DFT results

- Cs₂RbPaS₄ (#10): hybrid DFT (HSE06) computed minimum direct energy gap 2.84 eV, computed Eg^SOC 2.51 eV, computed SOC-corrected minimum direct gap 2.61 eV
- NaCaTaO4 (Cmcm): hybrid DFT (HSE06) computed minimum direct energy gap 5.68 eV, computed Eg^SOC 5.60 eV, computed SOC-corrected minimum direct gap 5.68 eV
- TlInS₂-III: hybrid DFT (HSE06) computed minimum direct energy gap 1.97 eV, computed Eg^SOC 0.83 eV, computed SOC-corrected minimum direct gap 1.91 eV [measured: TlInS2 (C2/c): band gap = 2.2 eV (indirect); TlInS2 (monoclinic layered, C2/c): smallest direct gap = 2.28 eV (300 K, optical measurements)]
- Cs6H2Br3F (C2/m): r2SCAN+rVV10 computed minimum direct energy gap 3.55 eV
- β-TeO₂: hybrid DFT (HSE06) computed minimum direct energy gap 3.87 eV, computed Eg^SOC 3.75 eV, computed SOC-corrected minimum direct gap 3.81 eV [measured: optical gap = 3.7 eV (optical absorption)]
- C₂H₆N₈O₅ (#2): hybrid DFT (HSE06) computed minimum direct energy gap 4.91 eV, computed Eg^SOC 4.91 eV
- C13H18BrNO (P21): hybrid DFT (HSE06) computed minimum direct energy gap 5.10 eV, computed Eg^SOC 5.06 eV
- Rb₂UF₈ (#44): DFT (r2SCAN) computed minimum direct energy gap 3.27 eV, computed Eg^SOC 2.69 eV